Simulation summary

Crystal  Symmetry  Case  Functional  Remark  Result  expt.
Ti12Si12C23As  P3m1, no. 156  -  GGA-PBEsol  doubtful: the moment doesn't fit the electron count, so bands are partly filled on this k-mesh  maximum site-projected spin moment 0.083 μB  -
CdCl2-type NiCl2  R-3m, no. 166  two-dimensional structure, 4 layers  GGA-PBE  -  maximum site-projected spin moment 1.476 μB  -
In2AsSb  P3m1, no. 156  neutral antimony-on-indium antisite defect (next to 1 As and 3 Sb), 36-atom cell  HSEsol  -  maximum site-projected spin moment 0.002 μB  -
SnGeCr2Te6  -  two-dimensional structure  revTPSS  -  maximum site-projected spin moment 3.066 μB  -
α-Si3N4  -  substitutional carbon impurity at the nitrogen site (site 4 of 4), 1 in 16  GGA-PBE  -  maximum site-projected spin moment 0.728 μB  -
TiNbO4  I-4m2  (100) surface, 7.9 Å film  GGA-PBE  -  maximum site-projected spin moment 0.000 μB  -
portlandite CaH2O2  -  substitutional nitrogen impurity at the oxygen site, 1 in 12  r2SCAN+D3(BJ)  doubtful  maximum site-projected spin moment 0.613 μB  -
CoNb2O6  C2/m, no. 12  -  GGA-PBE  -  maximum site-projected spin moment 2.711 μB  -
MnPtSb  F-43m  (110) surface, 6.6 Å film  GGA-PBE  -  maximum site-projected spin moment 3.910 μB  -
cubic perovskite SrTiO3  -  neutral strontium monovacancy, 40-atom cell  GGA-PBE  -  maximum site-projected spin moment 0.001 μB  -
NbMnN  I41md, no. 109  (110) surface plane, 6.0 Å film  GGA-PBE  doubtful  maximum site-projected spin moment 2.163 μB  -
BaCuB2O5  C2, no. 5  neutral interstitial hydrogen atom, 27-atom cell  GGA-PBE  -  maximum site-projected spin moment 0.520 μB  -
Al2B3N5  R3m, no. 160  neutral boron monovacancy (site 3 of 3), 40-atom cell  DFT-LDA  -  maximum site-projected spin moment 0.201 μB  -
Rh2CoNiTi2Al2  Cmmm, no. 65  -  GGA-PBEsol  doubtful  maximum site-projected spin moment 0.000 μB; spin polarization around the Fermi energy 5.41 %  -
CrSBr  Pmmn, no. 59  two-dimensional structure, 1 layer  HSE03  -  maximum site-projected spin moment 3.093 μB  -
MnS  R-3m, no. 166  -  PBE+rVV10L+U  -  maximum site-projected spin moment 4.525 μB  MnS (α, Fm-3m): ordered moment = 5 μB (for Mn, 4.2 K)
TiCrI6  R3, no. 146  two-dimensional structure, 3 layers  LDA+U  -  maximum site-projected spin moment 3.528 μB  -
Cs2Rb2Cl3Br  Pmm2, no. 25  substitutional tellurium impurity at the chlorine site (next to 4 Br, 2 Cl, 4 Cs and 4 Rb), under +0.8% of biaxial strain in the (100) plane ({110} on the underlying tetragonal axes), 16.7% Te  GGA-PBE  doubtful  maximum site-projected spin moment 0.658 μB  -
Rb2MnS2  Ibam, no. 72  -  optB86b-vdW+U  not the ground state  maximum site-projected spin moment 4.499 μB  -
MnCr2S4  I41/amd, no. 141  -  GGA-PBEsol  -  maximum site-projected spin moment 3.878 μB  MnCr2S4 (Fd-3m): ordered moment = 4.7 μB (powder, for Mn, 4.2 K, neutron diffraction)
TiTa2NbO8  Imm2, no. 44  (010) surface plane, 6.9 Å film  r²SCAN  doubtful  maximum site-projected spin moment 0.725 μB  -
WVS2Te2  P-6m2, no. 187  -  HSE  -  maximum site-projected spin moment 0.962 μB  -
TiCrBr3Cl3  -  two-dimensional structure  r²SCAN  -  maximum site-projected spin moment 2.898 μB  -
CdMnZnTe3  Imm2, no. 44  (010) surface plane, 8.8 Å film  DFT-LDA  -  maximum site-projected spin moment 4.650 μB  -
MgFe2SnO6  R3, no. 146  -  RPBE  -  maximum site-projected spin moment 3.734 μB  -
K2MgMnF6  C2/m, no. 12  (110) surface plane, 6.2 Å film  GGA-PBE  -  maximum site-projected spin moment 3.940 μB  -
Ni2Cl3Br  C2/m, no. 12  two-dimensional structure, 1 layer  r2SCAN+rVV10  -  maximum site-projected spin moment 1.569 μB  -
Sc4GaAl3N8  Pm, no. 6  neutral aluminum monovacancy (site 1 of 3), 32-atom cell  GGA-PBEsol  -  maximum site-projected spin moment 0.145 μB  -
InGaAs2  P3m1, no. 156  neutral arsenic-on-indium antisite defect, 36-atom cell  HSE  -  maximum site-projected spin moment 0.000 μB  -
K2MnV2O7  P-421m, no. 113  -  GGA-PBEsol  -  maximum site-projected spin moment 4.167 μB  -
BaSrS2O6  Pm, no. 6  substitutional bismuth impurity at the sulfur site (site 2 of 2), 12.5% Bi  DFT-LDA  -  maximum site-projected spin moment 0.173 μB  -
MnCoNi2  Pmmm  (110) surface, 8.3 Å film  GGA-PBE  -  maximum site-projected spin moment 3.684 μB  -